tetragonal PrCoGe (praseodymium cobalt germanide) (P4/nmm, tetragonal) by MACE-MPA-0 (machine-learned potential) => cell volume per atom 20.4 Å^3/atom; vs experimental value: volume = 19.67 Å³/atom (diffraction)
Hf2Zr2NbS10 (P-3m1), neutral S-on-Zr antisite, 45-atom cell by rVV10 => density of electronic states g(E) within roughly 0.4 eV on either side of the Fermi level 0.231 states/eV per atom
rhombohedral Na2YTlBr6 (sodium yttrium thallium bromide) (R3, rhombohedral), Co at the Tl position (Co_Tl), 1 in every 4 substituted by r²SCAN+rVV10 => total magnetization of the cell 2 μ_B, maximum spin magnetic moment on a single atom 1.936 μ_B
trigonal intermetallic YScAu2Ga2 (11-20) surface (P-3m1, trigonal), slab thickness = 6.6 Å by PBEsol => surface energy 1.60 J/m^2
triclinic NbReS4 (niobium rhenium sulfide) (P-1, triclinic), two-dimensional crystal, 2 ML by MVS => conduction band minimum below the vacuum level 6.11 eV
paramontroseite VO2 (Pnma, orthorhombic), Ru at the vanadium position (Ru_V), x_Ru = 25% by r²SCAN => a-axis lattice constant 9.477 Å, lattice constant b 2.840 Å, unit-cell parameter c 4.824 Å, average nearest-neighbor distance at the 6-coordinate dopant site 2.003 Å, ΔV_atom/V_atom 2.545 %
SrThBr6 (Pmma), sheet, 2 layers by HSE06+D3(BJ) => average electron effective mass 1.46 m_e
tetragonal CsCdAs (cesium cadmium arsenide) (P4/nmm, tetragonal), (100) face, slab thickness = 9.2 Å by PBEsol => calculated lowest direct band-gap energy E_dir 0.466 eV
rhombohedral Mg2SeTe (11-20) surface (R-3m, rhombohedral), slab thickness = 10.0 Å by LDA => ionization potential (IP) 4.57 eV
rhombohedral Y2CI2 (R-3m, rhombohedral), neutral vacant C site (Va_C), 35 atoms per supercell by rVV10 (remark: doubtful) => total magnetization of the cell 0.226 μ_B, maximum spin magnetic moment on a single atom 0.009 μ_B
Pd3In (P63/mmc), (10-10) surface, 9.8 Å film by r²SCAN+SOC => surface energy 1.24 J/m^2
orthorhombic CuInS2 (copper indium sulfide) (Pnma, orthorhombic), (100) face, slab thickness = 6.4 Å by r²SCAN+SOC (remark: doubtful: it includes the strain energy of another functional's geometry) => surface energy 0.36 J/m^2
hexagonal intermetallic BaPtZn (P6_3/mmc, hexagonal), Al at the Zn position (Al_Zn), x_Al = 6.25% by r²SCAN => a-axis lattice constant 4.420 Å, unit-cell parameter c 18.56 Å, average nearest-neighbor distance at the 3-coordinate dopant site 2.471 Å, ΔV_atom/V_atom 0.395 %
monoclinic intermetallic FeIr2Ni8 (110) surface (C2/m, monoclinic), slab thickness = 3.4 Å by HISS (remark: doubtful: it includes the strain energy of another functional's geometry) => surface energy 1.86 J/m^2
CaIrNiP2 (I-4m2), (100) surface, 9.9 Å film by TM (remark: doubtful: it includes the strain energy of another functional's geometry) => surface energy 1.32 J/m^2
rhombohedral intermetallic Rh3Ga2Al2 (0001) surface (R-3m, rhombohedral), slab thickness = 13.5 Å by WC => work function Φ 4.69 eV